Task: estimate the r²SCAN+rVV10 result for monoclinic HfSSe (C2/m).
Answer: volume 23.9 Å³/atom

Q: What does HSE06 give for MgTe (F-43m)?
A: The calculated band gap is 3.24 eV.
Experimentally, it has a band gap of 3.4 eV (zincblende, direct, low temperature).

Q: What does PBEsol give for monoclinic Al3Ga2InAs6 (Cm) (-1% equibiaxial strain in (001))?
A: The calculated smallest direct gap is 0.653 eV.

Q: What does r2SCAN give for orthorhombic MoCrO6 (Amm2) (at 6 GPa) (remark: doubtful)?
A: The hole mass (harmonic mean over directions) is 1.439 m_e.

Q: What does PBE+D3(BJ) give for trigonal MoWSe3Te (P3m1) (+1% equibiaxial strain in (0001))?
A: The energy relative to the unstrained cell is 2.449 meV/atom and the mean in-plane stress, positive in tension is 2.019 GPa.

Task: estimate the PBEsol result for orthorhombic GaAg (Cmmm) (in the AgAl lattice).
Answer: density of states within about 0.2 eV of the Fermi level 0.272 states/eV per atom and mean Fermi velocity 11.52 10⁵ m/s

Task: estimate the r2SCAN result for hexagonal SnO (P6_3mc).
Answer: calculated band gap 1.33 eV
In the lab, SnO (P4/nmm) shows a band gap of 0.7 eV (indirect, approximate).

Q: What does GW (G0W0 from PBEsol) give for wurtzite SnC (P63mc)?
A: The calculated band gap is 1.30 eV.

Q: What does AM05 give for MgCd3Se2Te2 (P3m1)?
A: The lowest optical phonon at the zone centre (negative if imaginary) is 25.45 cm⁻¹.

Q: What does PET-MAD-S 1.6 (machine-learned potential) give for cubic CuLi2Sb (Fm-3m) (remark: without LO-TO splitting)?
A: The highest zone-center phonon is 353 cm-1.

Task: estimate the PBE+D3(BJ) result for BiAlO3 (R3m).
Answer: density 8.433 g/cm³, mean distance to the nearest neighbour 1.951 Å, lattice constant a 5.371 Å, lattice constant c 6.715 Å and shortest distance from Bi to another atom 2.290 Å
Experiment gives BiAlO3 (perovskite, R3c) a density of 8.201 g/cm³ (from unit-cell volume).

Task: estimate the PET-OMat-S (machine-learned potential) result for rhombohedral V2Ti2HfN5 (R-3m).
Answer: shear modulus (Hill average) 141.2 GPa, Young's modulus (Hill average) 355.8 GPa, elastic constant C11 410.3 GPa, elastic constant C12 146.0 GPa, elastic constant C13 172.6 GPa and elastic constant C33 418.5 GPa

Task: estimate the PW91 result for a 2D form of MoWTe4 (uniaxial strain εxx = +1.5%, x ∥ shortest lattice vector).
Answer: calculated band gap 1.03 eV

Task: estimate the WC result for orthorhombic NbZr2HfO8 (Pmm2) (+2.4% equibiaxial strain in (001)) (remark: doubtful: the average over energy may be far from the value at the Fermi level itself, and can even change the other way).
Answer: density of states within about 0.4 eV of the Fermi level 0.251 states/eV per atom

Task: estimate the HSE06@PBE result for trigonal GeBi4Te7 (P-3m1).
Answer: calculated smallest direct gap 0.647 eV
Experimentally, GeBi4Te7 (P-3m1) has a band gap of 0.21 eV (electrical resistivity).

Task: estimate the LDA result for Sc3In2GaN6 (C2/m).
Answer: hole mass (harmonic mean over directions) 0.592 m_e

Q: What does SevenNet-0 (machine-learned potential) give for orthorhombic Ge3HfF10 (Pmmm)?
A: The volume is 12.3 Å³/atom.

Q: What does r2SCAN give for TaNb3VN5 (Cm)?
A: The lattice constant a is 7.593 Å, the lattice constant b is 2.919 Å, the lattice constant c is 9.880 Å, the density is 9.241 g/cm³, the mean distance to the nearest neighbour is 2.164 Å and the β of the conventional cell is 107.7 °.

Q: What does LDA (VWN) give for cubic SiSn (Fm-3m)?
A: The calculated band gap is 0.00 eV.

Task: estimate the r2SCAN result for rhombohedral MnCdTe2 (R3m) (remark: not the ground state; doubtful: it includes the strain energy of another functional's geometry).
Answer: formation energy -0.55 eV/atom

Task: estimate the SevenNet-l3i5 (machine-learned potential) result for hexagonal In6Ni4Rb (P-6m2).
Answer: shear modulus (Hill average) 17.14 GPa, Young's modulus (Hill average) 47.00 GPa, elastic constant C11 78.44 GPa, elastic constant C12 46.43 GPa, elastic constant C13 53.42 GPa and elastic constant C33 84.84 GPa

Task: estimate the HSEsol result for a 2D form of CdPt3Se4.
Answer: calculated band gap 1.10 eV

Task: estimate the MACE-MPA-0 (machine-learned potential) result for GaAlN2 (Pmn21) (+1.5% biaxial strain in the (100) plane).
Answer: volume 11.4 Å³/atom

Task: estimate the rev-vdW-DF2 result for rhombohedral B2O3 (R-3c) (+3% equibiaxial strain in (0001)).
Answer: electron effective mass 0.62 m_e

Task: estimate the PET-MAD-S 1.6+D3(BJ) (machine-learned potential) result for a sheet of InSbSeTe2 (+1.5% biaxial strain in its plane).
Answer: energy relative to the unstrained cell 3.798 meV/atom and mean in-plane stress, positive in tension 1.298 N/m

Task: estimate the vdW-DF result for α-PbCsI3 (Pm-3m).
Answer: calculated band gap 1.67 eV

Q: What does PBE give for a 2D form of Sn3GeO4?
A: The calculated band gap is 2.64 eV.

Q: What does PBE give for a 2D form of BiSb5Te9 (uniaxial ΔL/L0 = +1% along the in-plane direction orthogonal to a shortest lattice vector)?
A: The hole mass (harmonic mean over directions) is 0.678 m_e, the energy relative to the unstrained cell is 0.549 meV/atom and the uniaxial stress, positive in tension is 0.540 N/m.

Task: estimate the SevenNet-0 (machine-learned potential) result for RbNaH2O2 (Pm) (+1% biaxial strain in the (001) plane).
Answer: energy relative to the unstrained cell 0.445 meV/atom and mean in-plane stress, positive in tension 0.408 GPa

Q: What does GW (G0W0 from PBE) give for 3R-MoS2 (R3m)?
A: The calculated band gap is 1.14 eV.

Q: What does PBE+D3(BJ) give for chalcopyrite LiInS2 (I-42d)?
A: The hole mass (harmonic mean over directions) is 0.582 m_e.

Q: What does PET-MAD-S 1.6 (machine-learned potential) give for chalcopyrite ZnGeP2 (-3% equibiaxial strain in (001))?
A: The volume is 19.3 Å³/atom.
Measurements on unstrained ZnGeP2 (I-42d) find a volume of 20.05 Å³/atom (diffraction).